Q: What does HSE06 give for ScCu2GaO4 [P-3m1]?
A: The theoretical E_gap is 2.51 eV.

Task: estimate the HISS result for MgGaAlSe2Te2 [C2, monoclinic].
Answer: theoretical E_gap 2.74 eV

Q: What does HSE06+D3 give for magnesium telluride [R-3m, rhombohedral]?
A: The theoretical E_gap is 2.86 eV.
In the lab, MgTe (F-43m) shows a band gap of 3.6 eV.

Task: estimate the HSE06 result for Pt3In2Te2 [R-3m, rhombohedral].
Answer: theoretical E_gap 0.00 eV

Q: What does HSE06 give for SrMgZn2 [Amm2, orthorhombic]?
A: The theoretical E_gap is 0.00 eV.

Q: What does MS2 give for digallium pentatelluride [I4/m, tetragonal] (-2.4% biaxial strain in the (001) plane)?
A: The theoretical E_gap is 1.04 eV.
When Ga2Te5 (I4/m) is measured, the smallest direct gap is 1.36 eV (film, optical absorption corrected for scattering).

Q: What does HSE06 give for BeCuF4 [P21/c, monoclinic] (remark: doubtful: two programs disagree under PBEsol)?
A: The theoretical E_gap is 4.75 eV.

Task: estimate the r2SCAN+SOC result for CaZnAgIn [F-43m, cubic] (on the lattice of CaAuAgIn).
Answer: theoretical E_gap 0.00 eV

Task: estimate the HSE03 result for TiAg [Pmma] (+2.4% biaxial strain in the (010) plane, other dimensions held).
Answer: theoretical E_gap 0.00 eV

Task: estimate the r2SCAN+SOC result for YAu3Ge [P4mm].
Answer: theoretical E_gap 0.00 eV

Q: What does HSE06 give for Rb2Cu2HfS4 [C222, orthorhombic] (+3% uniaxial strain along [001], other dimensions held) (remark: doubtful: the k-points may have missed a band edge, or a crossing of bands)?
A: The theoretical E_gap is 3.18 eV.

Task: estimate the GGA-PBEsol result for Hf2SnSb3 [P-4m2, tetragonal].
Answer: theoretical E_gap 0.00 eV